Computed values

compound	symmetry	case	method	remark	result	observed
1T-tin diselenide	-	-	DFT (LDA)	-	volume per atom 25 Å³/atom	volume = 25.64 Å³/atom (diffraction)
ordered IrGe0.25Si0.75	R3	-	DFT (PBE)	-	crystal density 13.82 g/cm3; average nearest-neighbor distance 2.495 Å; unit-cell parameter a 6.778 Å; lattice constant c 8.389 Å; average of the 13 shortest interatomic distances from the Ir site 2.771 Å	-
4H-zinc sulfide	-	-	DFT (PBEsol)	-	relative energy E_rel vs. the R3m (form 1) polymorph 0.62 meV/atom	-
CdSnCs2Cl6	P4/mmm	8 GPa	DFT (PBEsol)	-	unit-cell parameter a 5.065 Å; lattice constant c 10.05 Å; crystal density 4.570 g/cm3; average nearest-neighbor distance 2.701 Å; average of the 6 shortest interatomic distances from the Cd site 2.502 Å	-
AgZr2C	P6_3/mmc	-	DFT (PBEsol)	-	unit-cell parameter a 3.259 Å; lattice constant c 14.63 Å; crystal density 7.462 g/cm3; average nearest-neighbor distance 2.464 Å; smallest first-neighbour distance of carbon 2.273 Å; maximum first-shell bond length around carbon 2.273 Å	-
molybdenum phosphide (MoP)	P-6m2	-	AM05	-	volume per atom 14 Å³/atom	volume = 14.35 Å³/atom (diffraction)
double perovskite Cs2CuBiCl6	Fm-3m	at 8 GPa	PBE+D3	-	directional harmonic mean hole mass ⟨1/mh*⟩⁻¹ 0.364 mₑ	-
PbSiO4	Cmmm	-	hybrid DFT (HSE06)	-	computed minimum direct band gap 1.830 eV	-
AuSbS2	P3m1	0.5 GPa	DFT (PBEsol)	-	relative volume change -0.989 %	-
NiRuSi4	R-3m	4.5 GPa	DFT (PBEsol)	-	unit-cell parameter a 3.824 Å; lattice constant c 19.26 Å; crystal density 5.557 g/cm3; average nearest-neighbor distance 2.330 Å; smallest first-neighbour distance of ruthenium 2.387 Å; maximum first-shell bond length around ruthenium 2.428 Å	-
NaCd4As3	R-3m	-	DFT (PBEsol)	-	electronic density of states near the Fermi level (within about 0.2 eV) 0.043 states/eV per atom	-
Sn3Ge4Si5	P3m1	biaxial ε∥ = -1.5%, (0001) plane	GFN1-xTB (tight binding)	-	ΔE vs. the undeformed cell 4.165 meV/atom; mean in-plane stress (negative in compression) -1.679 GPa	-
Cr3Mo4TiN8	P3m1	biaxial ε∥ = -1.5%, (0001) plane	DFT (r2SCAN)	-	volume per atom 9 Å³/atom	-
AlGaIn2S6	R3	-	SevenNet-0 (machine-learned potential)	-	volume per atom 20 Å³/atom	-
SnZrSe4	Imma	-	MACE-MPA-0 (machine-learned potential)	-	B0 25 GPa	-
NbTa2N3	P-6m2	-	PET-MAD-S 1.6 (machine-learned potential)	-	E_form -1.4 eV atom⁻¹	-
hafnium ditelluride (HfTe2)	-	isolated sheet	DFT (LDA)	-	work function Φ 4.9 eV	-
Ni	Fm-3m	-	PW91	-	magnetization M 0.6 μB per atom	saturation moment per atom = 0.6 μB (bulk)
SnHfSrBaO6	Pmmm	ε_[010] = +1.6%, uniaxial	DFT (PBE)	doubtful	directional harmonic mean hole mass ⟨1/mh*⟩⁻¹ 1.215 mₑ	-
orthorhombic dicalcium silicide	-	-	WC	-	min. optical phonon freq. at Γ (imag. as negative) 95.15 cm-1	-
ZrMoN2	C2/m	-	PET-MAD-S 1.6 (machine-learned potential)	-	min. optical phonon freq. at Γ (imag. as negative) 118.7 cm-1	-
Pb4SnS5	I4/mmm	-	DFT (PBEsol)	-	crystal density 7.278 g/cm3; average nearest-neighbor distance 2.907 Å; unit-cell parameter a 4.150 Å; lattice constant c 29.35 Å; average of the 6 shortest interatomic distances from the S site 2.935 Å	-
Au4Mn5Si6	Immm	-	DFT (PBE)	-	unit-cell parameter a 3.651 Å; b 10.74 Å; lattice constant c 11.23 Å	-
TaBiSr2O6	Amm2	biaxial ε∥ = -1%, (010) plane	SevenNet-0 (machine-learned potential)	-	ΔE vs. the undeformed cell 0.842 meV/atom; mean in-plane stress (negative in compression) -0.779 GPa	-
GaAuLi2	F-43m	-	DFT (PBEsol)	-	elastic constant C44 59.59 GPa; Poisson's ratio (Voigt–Reuss–Hill average) 0.302	-
InGa2AlP4	Pm	+1.5% biaxial strain in the (010) plane, other dimensions held	DFT (PBEsol)	-	ΔE vs. the undeformed cell 5.696 meV/atom; mean in-plane stress (negative in compression) 2.696 GPa	-
Mn2Ag2TeO6	C2/m	-	PBE+U	-	largest atomic spin magnetic moment 4.610 μB	-
Ga2Se2Te	-	isolated sheet	DFT (PBE)	doubtful: it includes the strain energy of another functional's geometry	E_form -0.3 eV atom⁻¹	-
Sn2AlLiP4	I-4	-	HSE06@PBE	-	computed band gap 1.8 eV	-
PbSi2N4	I-42d	-	DFT (PBEsol)	-	electron effective mass m* 0.27 mₑ	-
InYN2	I4/mmm	-	DFT (r2SCAN)	-	electron effective mass m* 0.17 mₑ	-
NbCuCs2Se4	Fddd	ε_[001] = +4.5%, uniaxial	GLLB-SC	-	computed band gap 2.8 eV	-